Simulation summary

Compound & Symmetry & Case & lab value & Functional & Result \\
\hline
PbFCl-type SrFBr & - & - & - & revM06 & theoretical smallest direct gap 8.134 eV \\
Ba2Lu2O5 & P4/mmm & -1.5% biaxial strain in the (001) plane & - & r2SCAN+D4 & theoretical smallest direct gap 2.425 eV \\
lead(IV) oxide & I4/m, No. 87 & - & - & r2SCAN+rVV10 & theoretical smallest direct gap 0.957 eV \\
RbKPtC$_{2}$ & P3m1, No. 156 & - & - & GW (G₀W₀@r2SCAN) & theoretical smallest direct gap 1.831 eV \\
MgHgS2 & R3m & at 1 GPa & - & PBEsol0 & theoretical smallest direct gap 2.317 eV \\
ordered K$_{0.5}$Na$_{0.5}$AuSe & Amm2, No. 38 & - & - & r2SCAN+D3(BJ) & theoretical smallest direct gap 2.359 eV \\
calcium peroxide & Immm, No. 71 & - & - & DFT-HSE06 & theoretical smallest direct gap 4.595 eV \\
silver diphosphide & P2$_{1}$/c, No. 14 & +1% (100) biaxial strain & - & DSH & theoretical smallest direct gap 1.382 eV \\
ordered Mg$_{0.5}$Zn$_{0.5}$S$_{0.5}$Se$_{0.5}$ & R3m, No. 160 & +3% (10$\bar{1}$0) biaxial strain & - & optB88-vdW & theoretical smallest direct gap 1.297 eV \\
gallium antimonide & - & -1.5% (110) biaxial strain & unstrained GaSb (zincblende, F-43m): band gap = 0.81 eV (4 K) & DFT-HSE06 & theoretical smallest direct gap 0.891 eV; strain energy per atom 5.012 meV per atom; average of the two in-plane principal stresses (tension taken as positive) -1.880 GPa \\
stannite-type copper cadmium tin selenide & - & +4.5% axial strain in the [001] direction & unstrained Cu2CdSnSe4 (stannite, I-42m): band gap = 0.94 eV (direct) & HSEsol & theoretical smallest direct gap 0.628 eV; strain energy per atom 6.371 meV per atom; uniaxial stress (tension positive) 2.014 GPa \\
SnSi7 & I-42m & -3% biaxial strain in the (001) plane, other dimensions held & - & LMBJ & theoretical smallest direct gap 1.180 eV \\
aluminum orthovanadate & Cmcm, No. 63 & - & - & DD-r2SCANH & theoretical smallest direct gap 5.888 eV \\
Ga$_{2}$S$_{2}$Te & Cc, No. 9 & - & - & DFT-r2SCAN & theoretical smallest direct gap 2.174 eV \\
LaHSe$_{2}$ & P2$_{1}$/m, No. 11 & - & - & DFT-HSE06 & theoretical smallest direct gap 2.907 eV \\
Al$_{2}$ZnSnN$_{4}$ & Pm, No. 6 & - & - & DFT-HSE06 & theoretical smallest direct gap 2.099 eV \\
AgTlSe & Pnma, No. 62 & - & - & DFT-r2SCAN & theoretical smallest direct gap 0.922 eV \\
Ga$_{3}$P$_{2}$As & P6$_{3}$mc, No. 186 & - & - & TM & theoretical smallest direct gap 1.161 eV \\
ordered GaP$_{0.2}$As$_{0.8}$ & I$\bar{4}$m2, No. 119 & - & GaP0.2As0.8 (alloy, F-43m): band gap = 1.65 eV (300 K, direct, electroreflectance) & HISS & theoretical smallest direct gap 2.125 eV \\
silver aluminum disulfide & C2, No. 5 & in the AuAlS$_{2}$ lattice & unstrained AgAlS2 (I-42d): band gap = 3.13 eV (single crystal, room-temperature gap) & DFT-HSE06 & theoretical smallest direct gap 2.709 eV \\
CdHg4STe4 & Imm2 & on the lattice of MgHg4STe4 & - & DFT-HSE06 & theoretical smallest direct gap 0.160 eV \\
Rb$_{2}$GeSeTe & P2$_{1}$/m, No. 11 & - & - & vdW-DF-cx & theoretical smallest direct gap 1.153 eV \\
ordered Mg$_{0.5}$Zn$_{0.5}$S$_{0.25}$Te$_{0.75}$ & Pmm2, No. 25 & - & - & PBEsol0+SOC & theoretical smallest direct gap 2.531 eV \\
TlMgBiBr$_{6}$ & P312, No. 149 & - & - & r2SCAN0 & theoretical smallest direct gap 4.856 eV \\